Simulation summary

Calculations on Bi6WO12 (R-3) (+4.5% shear strain between [1-100] and [11-20]) with HSE06 yield a calculated smallest direct gap of 3.634 eV. With MS-PBEl, we obtain for InGa5B2P8 (R3m) (on the lattice of InGa5B2As8) a calculated smallest direct gap of 0.417 eV. With r2SCANh+SOC, we obtain for RbGeP (R3m) a calculated smallest direct gap of 1.521 eV. With HSE06, we obtain for Al₆WO₁₂ (R3̄) a calculated smallest direct gap of 4.707 eV. Calculations on rock-salt BaTe ((110)-plane biaxial strain: +1.5%) with GW (G₀W₀@PBE) yield a calculated smallest direct gap of 2.888 eV. Calculations on Ba₂OTe (P4/nmm) with GW (G₀W₀@HSE06) yield a calculated smallest direct gap of 3.282 eV. When it is measured, the optical gap is 3.0 eV (approximate value). With rSCAN, we obtain for CdAs₂ (I4₁22) (-4.5% equibiaxial strain in (110), other strain components zero) a calculated smallest direct gap of 1.349 eV. Calculations on In₂Ga₂PSb₃ (Cm) (at 3 gigapascals) with HSE06 yield a calculated smallest direct gap of 0.945 eV. With TASK, we obtain for HgZn4SSe4 (R3m) a calculated smallest direct gap of 1.424 eV. Calculations on CdHg2S3 (Imm2) (on the lattice of MgHg2S3) with HSE06 yield a calculated smallest direct gap of 0.992 eV. Calculations on Ca₄GeS₅ (I4) with HSE06 yield a calculated smallest direct gap of 3.052 eV and a hole mass (harmonic mean over directions) of 0.577 m_e. With LDA, we obtain for BaCaBiH (P6̄m2) a calculated smallest direct gap of 0.446 eV. Calculations on Sc₂InAlN₄ (Cmmm) with r2SCAN0 yield a calculated smallest direct gap of 3.091 eV. With rVV10, we obtain for TiSnPtS₆ (P3m1) (remark: doubtful: the cells may differ in a second way, such as a distortion that only some of them made, so their differences needn't come from the stated change) a calculated smallest direct gap of 0.313 eV. Calculations on NaLiSnF6 (P312) with QSGW yield a calculated smallest direct gap of 11.90 eV. Calculations on double perovskite Ca₃WO₆ with LDA yield a calculated smallest direct gap of 3.390 eV. With DD-r2SCANH, we obtain for Sr₂CAs₂ClBr (Cm) a calculated smallest direct gap of 2.600 eV. With HSE06, we obtain for Cu₂InAlTe₂Se₂ (P1) a calculated smallest direct gap of 1.470 eV. With PBE0+SOC, we obtain for RbCdAsBr₃Cl₃ (P1) (cell parameters taken from RbCdSbBr₃Cl₃) a calculated smallest direct gap of 4.756 eV. Calculations on ScBiO₄ (C2/c) with LDA yield a calculated smallest direct gap of 1.130 eV. With HSE06+D3(BJ), we obtain for AgAuCl₄ (C2/c) ((001)-plane biaxial strain: -2%) a calculated smallest direct gap of 1.909 eV, an energy relative to the unstrained cell of 1.264 meV/atom and a mean in-plane stress, positive in tension of -0.441 GPa. With WC, we obtain for geikielite (MgTiO₃) (R3̄) (uniaxial strain ∥ [0001]: -1.5%) a calculated smallest direct gap of 3.584 eV. As measured, unstrained MgTiO3 (R-3) has a band gap of 3.7 eV (298 K). With LDA, we obtain for BaCa2MgSi2O8 (P-3) a calculated smallest direct gap of 5.502 eV. With HSE06, we obtain for Pb4SnSe2Te3 (R3m) (-1.5% biaxial strain in the (0001) plane) a calculated smallest direct gap of 0.694 eV, an energy relative to the unstrained cell of 3.336 meV/atom and a mean in-plane stress, positive in tension of -1.117 GPa. With B3PW91, we obtain for CeNI (P4/nmm) a calculated smallest direct gap of 2.557 eV. Calculations on Li₇TaO₆ (R3) with LDA yield a calculated smallest direct gap of 4.666 eV. Calculations on KAsF₄ (C2) with LDA yield a calculated smallest direct gap of 4.841 eV. With PBEsol, we obtain for In₂GaAlO₆ (P6̄m2) a calculated smallest direct gap of 2.108 eV. Calculations on GaAl₃B₂As₆ (P3m1) with r2SCAN0 yield a calculated smallest direct gap of 1.788 eV. Calculations on 1T-HfS₂ with DD-RSH-CAM yield a calculated smallest direct gap of 2.797 eV. With BLYP, we obtain for K₂YO₆Br (Fm3̄m) (remark: doubtful: the gap is so narrow that the bands may be crossed or inverted) a calculated smallest direct gap of 0.140 eV. Calculations on orthorhombic Ba₂In₂O₅ with vdW-DF3-opt2 yield a calculated smallest direct gap of 0.854 eV. Experiment gives it an optical gap of 2.94 eV (at an unstated temperature, by diffuse reflectance spectroscopy, on a polycrystal).